DFT results

Formula, Space group, System, Theory, Remark, Calculated electronic band gap [eV], observed
hexagonal MoSSe, "P-6m2, No. 187", pressure: 3 GPa, B3LYP, -, 1.51, "MoSSe (P3m1): optical gap = 1.78 eV (film, 1 layer, 0 K, photoluminescence of the neutral exciton)"
MgZn3O4, P3m1, -1% uniaxial strain along [0001], GW (G0W0 from PBE), -, 2.57, "MgZn3O4 (alloy, P63mc): band gap = 3.83 eV (film, optical absorption)"
triclinic Al5GaAs4Sb2, "P1, No. 1", -2% equibiaxial strain in (100), DFT (LDA), -, 0.78, -
Sc2InGaO6, P-6m2, -, DFT (PBEsol), -, 2.14, -
rhombohedral zinc chloride, "R-3m, No. 166", -, DFT (PBEsol), -, 4.02, -
rhombohedral NaLiNb2O6, "R3, No. 146", +2.4% equibiaxial strain in (0001), mBJ, -, 3.78, -
monoclinic NbSiCSn, "Cm, No. 8", pressure: 0.5 GPa, DFT (PBEsol), -, 0.00, -
monoclinic HfZrPtP, "P2_1/m, No. 11", -, MS2, -, 0.00, -
ordered Sb2Se0.5Te2.5, -, "nanosheet, biaxial in-plane strain ε = +2%", PBEsol+SOC, doubtful: the gap is so narrow that the bands may be crossed or inverted, 0.10, -
rhombohedral cesium dichloroiodide, "R-3m, No. 166", -, DFT (PBE), -, 2.21, -
trigonal ordered Sn0.125Si0.875C, "P3m1, No. 156", +3% shear deformation between [0001] and [1-100], HSE06@PBE, -, 1.66, -
In5SbSe9, -, nanosheet, HSE06@PBE, -, 0.84, -
rhombohedral RbTe2Se6, "R-3m, No. 166", pressure: 2 GPa, DFT (PBEsol), -, 0.00, -
orthorhombic NaLiGa2Se4, "C222_1, No. 20", uniaxial [010] strain of +1.5%, DFT (PBE), -, 1.99, -
Al2ZrO5, Cmcm, -, PBE0@PBE, -, 7.50, -
monoclinic HfGe2SiO8, "C2/m, No. 12", -, vdW-DF2, -, 2.21, -